Calculated properties

Pt3Ni2Ge2Si3 (space group Cmmm, no. 65) / DFT (LDA) / volume 14 Å³/atom
Mo2CuNiAl8 (space group P4/mmm), -1.2% biaxial strain in the (100) plane / DFT-PBEsol / volume 17 Å³/atom
Tm5Co2Sb (space group I4/mcm, no. 140) / DFT-PBE / volume 23 Å³/atom
alpha-Ti (space group P63/mmc) / PET-OMat-S (machine-learned potential) / volume 17 Å³/atom; vs experimental value: volume 17.64 Å³/atom (diffraction)
zinc-blende tin monocarbide / DFT-r2SCAN / volume 16 Å³/atom
In2PSb (space group R3m), at 2 GPa / DFT-PBEsol / volume 29 Å³/atom
ordered Sc0.25Ga0.75N (space group P-6m2, no. 187) / DFT (LDA) / volume 11 Å³/atom
ordered Hf0.25Zr0.75N (space group C2/m, no. 12), +1.6% uniaxial deformation along [010] / DFT-PBEsol / volume 12 Å³/atom
TiNbRu2 (space group P4/mmm, no. 123), -1.5% uniaxial deformation along [110] / PET-OMat-S (machine-learned potential) / volume 15 Å³/atom
Sr2Ti2P2OF2 (space group I4/mmm, no. 139) / DFT-r2SCAN / volume 17 Å³/atom
Ti3Cu2Al2 (space group I4mm, no. 107), -3% equibiaxial strain in (001) / EAM (force field) (remark: doubtful: it relaxed to a cell whose proportions differ from the given one's by over 8%) / volume 16 Å³/atom
Pd2PtCo3O6 (space group C2/m, no. 12), at 2.5 GPa / DFT-PBE / volume 10 Å³/atom
Ca3CoIrO6 (space group C2/c) / PBE+U / volume 12 Å³/atom
SrCd2As2 (space group P-3m1, no. 164) / PBE+D4 / volume 26 Å³/atom
K3AgCr2O8 (space group P-3m1, no. 164) / DFT-PBE / volume 17 Å³/atom
MgZn3O4 (space group Amm2), -1% uniaxial strain along [010] / rigid-ion Morse (force field) / volume 12 Å³/atom
InGa3As4 (space group Amm2) / PET-OMat-S (machine-learned potential) / volume 25 Å³/atom
ThCr2Si2-type LaCo2P2 (space group I4/mmm) / DFT (LDA) (remark: doubtful) / volume 15 Å³/atom
Ti3VSi4 (space group Pm), at 5 GPa / DFT-PBEsol / volume 14 Å³/atom
FePtNi2 (space group P2/m), +1.5% biaxial strain in the (010) plane / DFT-PBEsol / volume 12 Å³/atom
Ti5CN4 (space group R-3m, no. 166) / DFT-PBE / volume 10 Å³/atom
SnSi3 (space group P-4m2) / DFT-PBEsol / volume 23 Å³/atom
TaMoS2Se2 (space group P3m1, no. 156) / PBE+D3(BJ) / volume 19 Å³/atom
Pb2MnHgO4 (space group P4/mmm, no. 123) / PET-OMat-S (machine-learned potential) / volume 19 Å³/atom